Relaxed structures from a DFT study of InGaZnO4 (R3m) with Tl on 6.25% of the Ga sites (7.7×10²⁰ cm⁻³); crystal with Ga and Zn in separate layers, periodic array of neutral dopants, at the undoped r2SCAN lattice

They can include metastable forms, forms that only their symmetry keeps from distorting, and reference structures, such as a clean host or a free molecule. Many lattices were held, and may come from another functional.

A doped cell (15 Ga, 16 In, 64 O, 1 Tl and 16 Zn atoms), relaxed in r2SCAN on the undoped crystal's lattice:
112
Lattice="-6.6213 3.8228 8.5883 6.6213 3.8228 8.5883 0 7.6456 -8.5883" pbc="T T T"
O 0.21 7.767 -6.124
O 0.011 3.826 -4.102
O 1.658 6.678 -4.102
O -3.302 9.565 -4.102
O -0.009 9.565 -4.102
O 3.317 9.561 -4.107
O -1.655 6.69 -3.975
In 0.021 7.658 -2.992
O 0.012 5.727 -1.963
O -1.655 8.616 -1.964
O 1.67 8.61 -1.985
Zn 0.002 5.733 -0.001
Zn -1.655 8.604 -0.001
Zn 1.646 8.596 -0.019
O 4.966 10.513 0.33
O 0.001 1.951 0.536
O 3.277 7.625 0.536
O -4.931 10.494 0.536
O 1.62 10.494 0.536
O -1.655 4.784 0.553
O 1.655 4.779 0.552
O -3.306 7.643 0.553
O -0.004 7.643 0.553
O -1.655 10.512 0.552
Ga 0.029 1.973 2.523
O -1.655 2.875 2.509
O 1.678 2.891 2.52
Ga -1.655 4.785 2.524
Ga 1.649 4.782 2.524
O -3.308 5.736 2.5
O -0.002 5.736 2.5
O 3.301 5.702 2.52
Ga -3.305 7.642 2.524
Ga -0.006 7.642 2.524
Ga 3.272 7.589 2.523
O 4.966 8.358 2.464
O -4.959 8.597 2.509
O -1.655 8.599 2.5
O 1.648 8.597 2.509
Ga -4.898 10.507 2.523
Ga -1.655 10.505 2.524
Ga 1.587 10.507 2.523
Tl 4.966 10.513 2.486
O -3.278 11.476 2.52
O -0.032 11.476 2.52
O 3.1 11.59 2.464
O -4.95 4.788 4.478
O -1.655 4.786 4.475
O 1.639 4.788 4.478
O 4.966 4.771 4.481
O -3.304 7.642 4.475
O -0.006 7.642 4.475
O 3.299 7.649 4.487
O -1.655 10.494 4.478
O 1.653 10.501 4.487
O -0.006 13.383 4.481
In 1.652 2.873 5.536
In 3.304 5.735 5.536
In -3.308 11.463 5.536
In -0.003 11.463 5.536
In -1.655 2.872 5.55
In -3.306 5.737 5.551
In -0.005 5.737 5.551
In -4.962 8.599 5.55
In -1.655 8.596 5.551
In 1.651 8.599 5.55
In 4.966 8.577 5.597
In 3.29 11.48 5.597
O -3.308 3.829 6.604
O -0.003 3.829 6.604
O 3.292 3.834 6.594
O -4.959 6.689 6.604
O -1.655 6.69 6.617
O 1.649 6.689 6.604
O 4.966 6.673 6.603
O 3.298 9.55 6.625
O -3.307 9.551 6.605
O -0.004 9.551 6.605
O -1.655 12.402 6.594
O 1.641 12.432 6.603
Zn -3.295 3.828 8.565
Zn -0.015 3.828 8.565
Zn -6.551 3.863 8.557
Zn 3.241 3.863 8.557
Zn -4.954 6.701 8.565
Zn -1.655 6.69 8.586
Zn 1.643 6.701 8.565
Zn 4.966 6.701 8.569
Zn -3.314 9.541 8.565
Zn 0.003 9.541 8.565
Zn 3.308 9.556 8.587
Zn -1.655 12.343 8.557
Zn 1.665 12.419 8.569
O -3.313 5.733 9.146
O 0.003 5.733 9.146
O 3.309 5.774 9.124
O -1.655 8.605 9.146
O 1.656 8.602 9.14
O 0.034 11.448 9.124
Ga -3.304 5.738 11.118
Ga -0.006 5.738 11.118
Ga 3.281 5.796 11.111
O -1.655 6.69 11.087
O 1.633 6.714 11.108
Ga -1.655 8.594 11.118
Ga 1.662 8.605 11.112
O 0.01 9.525 11.108
Ga 0.039 11.412 11.111
In 1.659 6.695 14.124
In 0.007 9.557 14.124
In -1.655 6.69 14.171
O 0.019 7.657 15.182
